DFT results

Formula & Space group & Case & Method & Remark & Result & lab value \\
\hline
Sc2AsPO8 & I-4m2 & -0.75% biaxial strain in the (001) plane & r²SCAN & - & calculated smallest direct gap 5.005 eV & - \\
B2NP & P-6m2 & - & r2SCAN+rVV10 & - & hole mass (harmonic mean over directions) 0.120 m_e; shear modulus (Hill average) 46.61 GPa; Young's modulus (Hill average) 120.1 GPa; elastic constant C11 459.9 GPa; elastic constant C12 229.1 GPa & - \\
Ge$_7$Si$_3$ & R3m & ε$_{biax}$ = +0.8% in the (10$\bar{1}$0) plane & GFN1-xTB (tight binding) & doubtful: the gap is so narrow that the bands may be inverted & electron effective mass 0.38 m_e & - \\
Pd3IrPt2Ge3 & Pm & -3% biaxial strain in the (010) plane & r2SCAN+rVV10 & - & calculated band gap 0.0 eV & - \\
ZnMg$_4$Se$_5$ & C2/m & - & MACE-MPA-0 (machine-learned potential) & - & shear modulus (Hill average) 39.50 GPa; Young's modulus (Hill average) 98.09 GPa; Poisson's ratio (Hill average) 0.241; longitudinal speed of sound in a polycrystal 5.071 km/s; transverse speed of sound in a polycrystal 2.960 km/s; elastic Debye temperature 356.9 K & - \\
Rh & Fm-3m & - & GGA-PBE & doubtful & bulk modulus 258 GPa & bulk modulus = 270.4 GPa (298 K, isothermal) \\
GeBi2S2Te2 & Cm & - & r²SCAN & - & calculated band gap 0.4 eV & - \\
Ta$_2$LiNaO$_6$ & R32 & - & GGA-PBEsol & - & hole mass (harmonic mean over directions) 2.329 m_e & - \\
In2NP & P-3m1 & - & LDA & - & density of states within about 0.2 eV of the Fermi level 0.384 states/eV per atom; mean Fermi velocity 7.186 10⁵ m/s & - \\
WReS2Se2 & P-6m2 & +2.25% biaxial strain in the (0001) plane, other dimensions held & r2SCAN+D3(BJ) & - & calculated band gap 0.0 eV & - \\
As4P3I3 & - & sheet, +4% biaxial strain in its plane & HSE06@PBE & - & calculated smallest direct gap 0.414 eV & - \\
CuIrMo$_2$ & Pmm2 & at a pressure of 2 GPa & GGA-PBEsol & - & density of states at the Fermi level 0.689 states/eV per atom; mean Fermi velocity 3.999 10⁵ m/s & - \\
VGaCGe & P3m1 & at a pressure of 1.5 GPa & GGA-PBEsol & - & density 5.580 g/cm³; mean distance to the nearest neighbour 2.097 Å & - \\
Pb$_4$SeTe$_3$ & R$\bar{3}$m & uniaxially strained by +1.5% along [11$\bar{2}$0] & GFN1-xTB (tight binding) & - & energy relative to the unstrained cell 1.102 meV/atom; uniaxial stress, positive in tension 0.809 GPa & - \\
CoPtB$_2$ & P2$_1$/m & - & GGA-PBEsol & - & formation energy -0.1 eV/atom & - \\
Sn$_5$S$_3$Se$_7$ & P3m1 & ε$_{biax}$ = -3% in the (0001) plane & SevenNet-0+D3(BJ) (machine-learned potential) & - & energy relative to the unstrained cell 14.85 meV/atom; mean in-plane stress, positive in tension -3.409 GPa & - \\
Zn4SSeTe2 & P3m1, No. 156 & - & PET-OMat-S (machine-learned potential) & without LO-TO splitting & highest zone-center phonon 289 cm-1 & - \\
AlGaPSb & P3m1 & - & MACE-MPA-0 (machine-learned potential) & - & bulk modulus 69 GPa & - \\
AlCrW$_2$N$_2$ & P4mm & ε$_{biax}$ = -1.5% in the (001) plane & GGA-PBEsol & - & lattice constant a 2.846 Å; lattice constant c 8.247 Å; density 11.80 g/cm³; mean distance to the nearest neighbour 2.155 Å; shortest distance from W to its first shell of neighbours 2.035 Å; longest distance from W to its first shell of neighbours 2.229 Å & - \\
In$_3$BN$_4$ & P3m1 & - & SevenNet-0 (machine-learned potential) & - & volume 14 Å³/atom & - \\
CaF2-type NiSi$_2$ & - & at a pressure of 1.5 GPa & PET-MAD-S 1.6 (machine-learned potential) & - & lowest optical phonon at the zone centre (negative if imaginary) 330.0 cm⁻¹ & - \\
SnCs$_2$I$_6$ & Fm$\bar{3}$m & ε$_{biax}$ = -1% in the (110) plane & PBE+D3 & - & volume 47 Å³/atom & unstrained SnCs2I6 (Fm-3m): volume = 43.67 Å³/atom (293 K, diffraction) \\
monoclinic ZrO$_2$ & P2$_1$/c & ε$_{biax}$ = -2.25% in the (010) plane & rigid-ion Morse (force field) & - & volume 11 Å³/atom & unstrained ZrO2 (P21/c): volume = 11.70 Å³/atom (diffraction) \\
L10 ZnNi & - & uniaxially strained by +1% along [110] & r²SCAN & - & density of states within about 0.2 eV of the Fermi level 0.291 states/eV per atom & - \\